Simulation summary

Task: estimate the r²SCAN result for a FeCoIr2(112) slab (I-4m2).
Answer: vacuum work function 5.15 eV

Task: estimate the r²SCAN result for the (10-12) surface of Ti2Mn3Al (P63/mmc).
Answer: vacuum work function 3.87 eV

Task: estimate the r²SCAN result for a Ti4N(110) slab (Cmmm).
Answer: vacuum work function 3.88 eV

Task: estimate the r²SCAN result for a K2NiP(11-20) slab (P-6m2) (non-spin-polarized).
Answer: vacuum work function 2.05 eV

Task: estimate the r²SCAN result for an Y2BiSe(21-30) slab (P63/mmc).
Answer: vacuum work function 3.26 eV

Q: What does r²SCAN give for a NbRe2Rh5(100) slab (Pmmn)?
A: The vacuum work function is 5.05 eV.

Q: What does r²SCAN give for a ScNiBe2(0001) slab (R-3m) (non-spin-polarized)?
A: The vacuum work function is 2.93 eV.

Q: What does r²SCAN give for a Ti2O3(001) slab (Immm)?
A: The vacuum work function is 2.99 eV.
When Ti2O3 (R-3c) is measured, the work function is 3.9 eV (single crystal, (10-12) face, UHV cleaved).

Task: estimate the r²SCAN result for a Mn2Ir3Al3(101) slab (P4/mmm).
Answer: vacuum work function 4.57 eV

Task: estimate the r²SCAN result for the (111) surface of W3Al (Pm-3n).
Answer: vacuum work function 4.35 eV

Q: What does GGA-PBEsol give for a Mg2NiRh5Si2(110) slab (P4/mbm)?
A: The vacuum work function is 4.60 eV.

Task: estimate the r²SCAN result for the (010) surface of epsilon1-Cu3Ge (Pmmn).
Answer: vacuum work function 4.83 eV
As measured, Cu3Ge (Pmmn) has a work function of 4.47 eV (epitaxial film on sapphire, average value, Kelvin probe force microscopy).

Task: estimate the r²SCAN result for an Ir2WO6(10-2) slab (P2/c).
Answer: vacuum work function 5.82 eV

Task: estimate the r²SCAN result for a Ca5P3(131) slab (C2/m).
Answer: vacuum work function 2.39 eV

Q: What does r²SCAN give for a D03 Fe3Al(110) slab?
A: The vacuum work function is 4.75 eV.

Q: What does r²SCAN give for the (131) surface of LaCoGe2 (Cmcm)?
A: The vacuum work function is 3.68 eV.

Q: What does GGA-PBEsol give for a FeNi2Ge3(021) slab (Pnma)?
A: The vacuum work function is 4.64 eV.

Q: What does r²SCAN give for the (010) surface of LaV3Sb4 (Cm)?
A: The vacuum work function is 2.77 eV.

Q: What does r²SCAN+D4 give for a VZn2(11-20) slab (P6/mmm)?
A: The vacuum work function is 4.63 eV.

Task: estimate the r²SCAN result for a Ca2MnRuO6(100) slab (P21/c).
Answer: vacuum work function 4.67 eV

Task: estimate the r²SCAN result for the (201) surface of LaCo4Ru (Cmmm).
Answer: vacuum work function 3.58 eV

Task: estimate the r²SCAN result for a BaB6(100) slab (Pm-3m).
Answer: vacuum work function 2.40 eV
Measurements on it find a work function of 3.4 eV ((100) face, 300 K, field-emission retarding potential).

Q: What does r²SCAN give for the (131) surface of Co3B (Cmcm)?
A: The vacuum work function is 4.74 eV.

Q: What does GGA-PBEsol give for a Hf3O(11-20) slab (R-3c)?
A: The vacuum work function is 3.84 eV.

Task: estimate the r²SCAN result for a Fe8Al(5-4-13) slab (R-3).
Answer: vacuum work function 4.07 eV

Q: What does GGA-PBEsol give for a UOs3B(110) slab (Pm-3m)?
A: The vacuum work function is 4.54 eV.

Q: What does r²SCAN give for a Ni2Cu3(0001) slab (P-3m1)?
A: The vacuum work function is 4.96 eV.

Task: estimate the GGA-PBEsol result for a HfTi2Co4Sn2Sb(010) slab (Imm2).
Answer: vacuum work function 4.15 eV

Task: estimate the GGA-PBEsol result for the (110) surface of PrCd3 (Fm-3m).
Answer: vacuum work function 3.92 eV

Task: estimate the r²SCAN result for a Mn4Co4Ni(10-13) slab (P-3m1).
Answer: vacuum work function 3.97 eV

Task: estimate the r²SCAN+rVV10 result for a CdSnAs2(10-14) slab (R-3m).
Answer: vacuum work function 4.68 eV

Task: estimate the r²SCAN result for a SmCoSi2(100) slab (Cmcm) (non-spin-polarized).
Answer: vacuum work function 4.05 eV